Computed values

| Compound | Space group | System | Theory | κL along the c axis at 300 K from the phonon BTE with PBEsol [W/mK] | observed |
|---|---|---|---|---|---|
| double perovskite La2MgGeO6 | - | temperature: 300 | PBEsol | 2.52 | - |
| MgSnP2 | I-42d | temperature: 300 | PBEsol | 15.69 | - |
| rhombohedral LaWN3 | - | temperature: 300 | PBEsol | 6.30 | - |
| In4Se3 | Pnnm | temperature: 300 | PBEsol | 0.94 | thermal conductivity 1 W/(m K) (polycrystal, 298 K, spark plasma sintered, micron-sized grains) |
| RbLuO2 | R-3m | temperature: 300 | PBEsol | 4.47 | - |
| Zn2NI | Pnma | temperature: 300 | PBEsol | 1.32 | - |
| MgGeAs2 | I-42d | temperature: 300 | PBEsol | 9.51 | - |
| In2Te2Se | Cc | temperature: 300 | PBEsol | 1.44 | - |
| ZrGeO4 | I41/a | temperature: 300 | PBEsol | 8.44 | - |
| Cu2ZnSnS4 | I-4 | temperature: 300, grain: 20 | PBEsol | 12.39 | thermal conductivity 5.1 W/(m K) (single crystal, 295 K, 3-omega method) |
| cubic MgO2 | - | temperature: 300 | PBEsol | 35.27 | - |
| hexagonal InGaO3 | P63/mmc | temperature: 300, grain: 20 | PBEsol | 20.36 | - |
| HfSiO4 | I41/amd | temperature: 300 | PBEsol | 20.92 | thermal conductivity 13.3 W/(m K) (polycrystal, 97.6% dense, 303 K, laser flash and hot disk) |
| half-Heusler TiNiSn | - | temperature: 300, grain: 20 | PBEsol | 17.34 | thermal conductivity 8 W/(m K) (half-Heusler, 298 K, total, approximate, steady state) |
| ZnAlSbTe | R3m | temperature: 300 | PBEsol | 13.51 | - |